DFT results

Task: estimate the HSE06 result for PtAuGa (P63/mmc).
Answer: computed band gap 0.00 eV

Task: estimate the HSE06 result for PdGeS2Se (C2/m, No. 12).
Answer: computed band gap 2.06 eV

Q: What does GW (G0W0 from PBE) give for NbPb2ScO6 (Amm2, No. 38)?
A: The computed band gap is 4.13 eV.
Experiment gives NbPb2ScO6 (alloy, Pm-3m) a band gap of 3.2 eV (optical absorption edge).

Q: What does HSE06 give for chalcopyrite AlAgS2?
A: The computed band gap is 3.18 eV.
Experimentally, it has a band gap of 3.13 eV (chalcopyrite).

Q: What does LAK give for CdAg2GeS2Se2 (Fmm2, No. 42)?
A: The computed band gap is 0.87 eV.

Q: What does HSEsol give for TiGa4O8 (C2/m, No. 12)?
A: The computed band gap is 4.37 eV.

Q: What does PBEsol+DMFT give for MoHfS3Te (P3m1, No. 156) (biaxially strained by +0.8% in the (0001) plane)?
A: The computed band gap is 0.00 eV.

Task: estimate the HSE06 result for KCsS (R-3m, No. 166).
Answer: computed band gap 3.02 eV

Task: estimate the LDA result for MoVSe3Te (P3m1, No. 156).
Answer: computed band gap 0.00 eV

Q: What does WC give for WTaGeSi3 (Amm2)?
A: The computed band gap is 0.00 eV.

Q: What does PBEsol give for AsNO (P-4, No. 81)?
A: The computed band gap is 1.66 eV.

Q: What does r²SCAN+rVV10 give for Cr2WO8 (P-3m1, No. 164) (cell parameters taken from WMo2O8)?
A: The computed band gap is 0.00 eV.